Calculated properties

Task: estimate the PBE result for LuZrPtAu3 (space group Cm) (at 4 GPa).
Answer: longest distance from Pt to its first shell of neighbours 3.031 Å and change in volume -2.795 %

Task: estimate the PBEsol result for alpha-CsPbI3.
Answer: bulk modulus 17 GPa
When CsPbI3 (Pnma) is measured, the bulk modulus is 14 GPa (powder, synchrotron XRD in a diamond anvil cell).

Task: estimate the r2SCAN+rVV10 result for Si5C4Ge (space group R3m) (remark: doubtful: the cells may differ in a second way, such as a distortion that only some of them made, so their differences needn't come from the stated change).
Answer: lattice constant c 47.83 Å and density 3.396 g/cm³

Q: What does PBE give for MgHgZnTe3 (space group P3m1, trigonal)?
A: The mean electron effective mass is 0.05 electron masses.

Task: estimate the PBE result for ordered Sn0.5Ge0.5Se2 (space group P-421m, tetragonal).
Answer: volume 27.2 Å³ per atom

Q: What does PBEsol give for LiInTe2 (space group P3m1, trigonal) (remark: doubtful)?
A: The shear modulus (Hill average) is 8.02 GPa, the Young's modulus (Hill average) is 21.71 GPa, the elastic constant C11 is 42.96 GPa, the elastic constant C12 is 26.49 GPa, the elastic constant C13 is 13.67 GPa and the elastic constant C33 is 33.79 GPa.

Task: estimate the PBE+D3(BJ) result for InB3N4 (space group P-6m2, hexagonal).
Answer: formation energy 0.85 eV per atom

Q: What does PBEsol give for CaPbTi2O6 (space group P4/mmm, tetragonal) (pressurized to 2 GPa)?
A: The volume is 11.6 Å³ per atom.

Task: estimate the rev-vdW-DF2 result for Pb2CGe (space group P-6m2, hexagonal) (remark: doubtful: the k-mesh, or the interpolation on it, may be too coarse).
Answer: density of states within about 0.2 eV of the Fermi level 0.845 states/eV per atom and mean Fermi velocity 4.711 10⁵ m/s

Q: What does PBE give for cubic PbZrO3 (space group Pm-3m, cubic) (pressurized to 4 GPa)?
A: The volume is 14.3 Å³ per atom.
In experiments on PbZrO3 (Pbam) at ambient pressure, the volume is 14.25 Å³/atom (300 K, diffraction).

Q: What does PBEsol+U give for NiWO4 (space group P2/c, monoclinic) (+0.75% uniaxial deformation along [001])?
A: The net magnetic moment is 0.33 μB per atom.

Task: estimate the PBEsol result for ZrSiO4 (space group P63mc, hexagonal) ((0001) in-plane biaxial strain of +1%).
Answer: lattice constant a 5.888 Å, lattice constant c 9.371 Å, density 2.164 g/cm³, mean distance to the nearest neighbour 1.680 Å, shortest distance from Si to its first shell of neighbours 1.628 Å and longest distance from Si to its first shell of neighbours 1.629 Å
In the lab, unstrained ZrSiO4 (α, I41/amd) shows a density of 4.7 g/cm³.

Task: estimate the LDA result for ordered WSe0.25Te1.75 (space group Pm, monoclinic) ((001) in-plane biaxial strain of +3%).
Answer: volume 24.6 Å³ per atom

Task: estimate the PET-OMAD-S (machine-learned potential) result for antiperovskite Cr3GaN (space group Pm-3m, cubic) (-1.5% uniaxial deformation along [111]).
Answer: energy relative to the unstrained cell 1.934 meV/atom and uniaxial stress, positive in tension -3.789 GPa

Q: What does HSE06@PBE give for a sheet of ordered WSe1.5S0.5 (remark: doubtful)?
A: The electron affinity is 3.35 eV.

Task: estimate the PBE result for Cs2MnSnTe4 (space group Fddd, orthorhombic).
Answer: longest distance from Cs to its first shell of neighbours 4.196 Å

Task: estimate the LDA result for a sheet of AgInI2.
Answer: electron affinity 3.57 eV

Task: estimate the PBE result for CdGeN2 (space group R3m, rhombohedral).
Answer: volume 14.1 Å³ per atom

Task: estimate the PBEsol result for Tl2Cu2SnS4 (space group Ibam, orthorhombic) ((100) in-plane biaxial strain of +1.2%).
Answer: energy relative to the unstrained cell 0.562 meV/atom and mean in-plane stress, positive in tension 0.409 GPa

Task: estimate the PBEsol result for ordered Ta0.5Nb0.5N (space group C2/m, monoclinic) ((001) in-plane biaxial strain of +1.5%).
Answer: volume 10.6 Å³ per atom

Task: estimate the r²SCAN result for Ag (space group I4/mmm, tetragonal).
Answer: density of states within about 0.2 eV of the Fermi level 0.263 states/eV per atom and mean Fermi velocity 14.71 10⁵ m/s

Task: estimate the SevenNet-0 (machine-learned potential) result for CuNi3 (space group Pm-3m).
Answer: shear modulus (Hill average) 63.00 GPa, Young's modulus (Hill average) 169.5 GPa, elastic constant C11 231.2 GPa, elastic constant C12 158.2 GPa, elastic constant C44 90.85 GPa and Poisson's ratio (Hill average) 0.345

Task: estimate the GW (G0W0 from PBE) result for AlTaO4 (space group P-4m2, tetragonal) (pressurized to 16 GPa).
Answer: theoretical band gap 4.82 eV

Task: estimate the PET-MAD-S 1.6 (machine-learned potential) result for Ti4C3N (space group Pm-3m, cubic).
Answer: lowest optical phonon at the zone centre (negative if imaginary) 252.7 cm⁻¹

Task: estimate the PBEsol result for TiSiO4 (space group F-43m).
Answer: lowest optical phonon at the zone centre (negative if imaginary) 18.85 cm⁻¹ and mean electronic relative permittivity 2.597

Q: What does PBEsol give for ordered Hf0.25Ti0.75O2 (space group Cm, monoclinic)?
A: The theoretical smallest direct gap is 2.553 eV.

Task: estimate the MACE-MPA-0 (machine-learned potential) result for La2ScMo (space group Pmm2, orthorhombic) (remark: doubtful: it relaxed to a cell whose proportions differ from the given one's by over 8%; without LO-TO splitting).
Answer: highest zone-center phonon frequency 139 cm⁻¹

Task: estimate the PBEsol result for LaAl2Ge2 (space group P-3m1, trigonal) ((0001) biaxial strain, ε∥ = +1.5%, ε⊥ = 0).
Answer: lowest optical phonon at the zone centre (negative if imaginary) 96.83 cm⁻¹

Task: estimate the PBE result for LaSbO3 (space group P21/m).
Answer: mean electron effective mass 2.31 electron masses

Task: estimate the MACE-MPA-0+D3(BJ) (machine-learned potential) result for MgGeN2 (space group R3m, rhombohedral) ((0001) in-plane biaxial strain of -0.8%).
Answer: energy relative to the unstrained cell 1.507 meV/atom and mean in-plane stress, positive in tension -2.509 GPa

Q: What does PBE+U give for rutile CoF2 ((001) in-plane biaxial strain of -4.5%)?
A: The largest spin moment on one atom is 2.680 μB.
Experimentally, unstrained CoF2 (rutile, P42/mnm) has an ordered moment of 2.57 μB (powder, for Co, neutron diffraction).

Task: estimate the PET-OMat-S (machine-learned potential) result for KMnAs (space group P4/nmm).
Answer: volume 24.0 Å³ per atom